Simulation summary

- Hf2V (P-6m2): revPBE computed band-gap energy 0.0 eV
- LiIrAl2 (Fm-3m, No. 225): DFT-r2SCAN near-Fermi-level density of states (DOS, window half-width ≈ 0.2 eV) 0.373 states/eV per atom, mean Fermi speed 7.984 10⁵ m/s
- ordered BaZr0.5Ti0.5O3 (P4mm, No. 99): MACE-MPA-0 (machine-learned potential) total energy with respect to the P4/mmm structure 4.04 meV atom⁻¹
- ordered SnS0.75Se0.25 (Cmmm, No. 65), (001) biaxial strain, ε = +2.25%: MACE-MPA-0 (machine-learned potential) cell volume per atom 26 Å³ per atom
- TaWS4, ultrathin sheet, fixed TaWSe4 cell: DFT-PBE mean nearest-neighbour distance 2.464 Å, thickness between the outermost atoms 3.056 Å, S-site bond length averaged over the 3 nearest neighbours 2.481 Å
- Ge2C (P3m1, No. 156), at 6 GPa: DFT-PBEsol near-Fermi-level density of states (DOS, window half-width ≈ 0.4 eV) 0.145 states/eV per atom
- BaSnO2 (P4mm), -0.75% biaxial strain in the (001) plane: PET-OMAD-S (machine-learned potential) strain energy 0.635 meV atom⁻¹, average in-plane stress (tensile positive) -0.798 GPa
- MoTe2, ultrathin sheet, biaxial strain ε_∥ = -1%: DFT (LDA) electron effective mass 0.60 m0
- zinc-blende GaN, ε = +2.25% along [001], all other strain components zero: r²SCAN+D3(BJ) computed E_g (direct) 2.000 eV [observed: unstrained GaN (β, F-43m): band gap 3.23 eV (300 K, direct)]
- Co2Cu (P-3m1), +1.5% biaxial strain in the (0001) plane: MEAM (force field) strain energy 4.805 meV atom⁻¹, average in-plane stress (tensile positive) 4.342 GPa
- TaNbS4 (P-3m1), +2.4% uniaxial strain along [1-100]: optB88-vdW computed band-gap energy 0.0 eV
- hexagonal YSi2: DFT-PBEsol minimum optical phonon frequency ω_min at the Γ point (imaginary modes negative) 137.3 cm⁻¹
- fully lithiated graphite (LiC6): DFT-PBEsol lattice parameter a 4.310 Å, c 3.657 Å, crystal density 2.230 g cm⁻³, mean nearest-neighbour distance 1.561 Å, shortest bond length from Li to its first coordination sphere 2.326 Å, maximum distance from Li to its first-shell neighbors 2.326 Å [observed: a = 4.305, c = 3.706 Å (first-stage graphite intercalation compound)]
- ordered W0.5Mo0.5Te2 (Pmn21, No. 31), (001) biaxial strain, ε = -0.5%: PBE+D3(BJ) lattice parameter a 3.467 Å, b lattice parameter 6.264 Å, c 13.48 Å, crystal density 8.966 g cm⁻³, mean nearest-neighbour distance 2.737 Å, shortest bond length from Mo to its first coordination sphere 2.711 Å
- WVN2 (P63/mmc, No. 194): PET-OMat-S (machine-learned potential) Voigt–Reuss–Hill shear modulus 252.0 GPa, Hill-averaged Young's modulus 613.7 GPa, elastic stiffness constant C11 650.9 GPa, elastic stiffness constant C12 211.9 GPa, elastic stiffness constant C13 183.1 GPa, elastic stiffness constant C33 812.0 GPa
- ordered W0.5Mo0.5S1.5Se0.5 (P3m1, No. 156), -4.5% axial strain in the [0001] direction: PET-OMat-S+D3(BJ) (machine-learned potential) strain energy 8.156 meV atom⁻¹, uniaxial stress (tension positive) -3.553 GPa
- B2 YAu (Pm-3m): DFT-PBEsol near-Fermi-level density of states (DOS, window half-width ≈ 0.2 eV) 0.605 states/eV per atom, mean Fermi speed 6.042 10⁵ m/s, Voigt–Reuss–Hill shear modulus 35.52 GPa, Hill-averaged Young's modulus 94.82 GPa, elastic stiffness constant C11 138.8 GPa, elastic stiffness constant C12 73.97 GPa
- SnS2 (Fd-3m, No. 227): r²SCAN+D3(BJ) formation energy per atom -0.6 eV atom⁻¹ [observed: SnS2 (berndtite, P-3m1): formation enthalpy -36.7 kcal/mol, or -0.53 eV/atom]
- TiGeO4 (Cmmm, No. 65), (100) biaxial strain, ε = +1%: DFT-PBE (remark: doubtful) direction-averaged optical dielectric constant 6.124
- 4H-SiC, P63mc configuration 1 prior to optimization: DFT (LDA) (remark: doubtful: it includes the strain energy of another functional's geometry) total energy with respect to the P3m1 structure -0.29 meV atom⁻¹
- AuScSe2 (P3m1, No. 156): PW91 (remark: doubtful: it relaxed to a cell whose proportions differ from the given one's by over 8%) computed band-gap energy 0.1 eV
- Li2TaNbO6 (R3), +2% biaxial strain in the (0001) plane: DFT-PBE cell volume per atom 11 Å³ per atom
- ordered Ba0.5Sr0.5Hf0.5Ti0.5O3 (F-43m, No. 216), -2.25% biaxial strain parallel to (001), zero out-of-plane strain: WC strain energy 20.48 meV atom⁻¹, average in-plane stress (tensile positive) -11.38 GPa
- Pb2ZrSnO6 (Pmm2): mBJ electron effective mass 0.39 m0
- NaLaSn2O6 (Fm-3m, No. 225), at 5 GPa: RPBE computed band-gap energy 1.9 eV
- MgSnN2 (P3m1, No. 156): DFT-PBEsol formation energy per atom -0.3 eV atom⁻¹
- Ba2PbSnO6 (P4/mmm, No. 123): DFT-PBEsol computed band-gap energy 0.0 eV
- TiCr3O6 (R3, No. 146): DFT-PBE cell volume per atom 10 Å³ per atom
- LiAsO2 (P4mm): rev-vdW-DF2 formation energy per atom -1.5 eV atom⁻¹
- PbTi2SnO6 (Fm-3m, No. 225): DFT (LDA) computed band-gap energy 1.2 eV
- ordered Ca0.5Sr0.5TiO3 (Amm2, No. 38), -3% biaxial strain parallel to (001), zero out-of-plane strain: rigid-ion Morse (force field) (remark: doubtful) strain energy 30.30 meV atom⁻¹, average in-plane stress (tensile positive) -14.86 GPa
- LaCrO3 (Pnma): DFT-PBE (remark: not the ground state) crystal density 6.589 g cm⁻³, mean nearest-neighbour distance 2.084 Å, lattice parameter a 5.558 Å, b lattice parameter 7.829 Å, c 5.535 Å, La-site bond length averaged over the 8 nearest neighbours 2.582 Å [observed: density 6770 kg/m³ (298 K, theoretical density from lattice constants), a = 5.479, b = 7.762, c = 5.516 Å (powder, X-ray diffraction, on the paper's own axes)]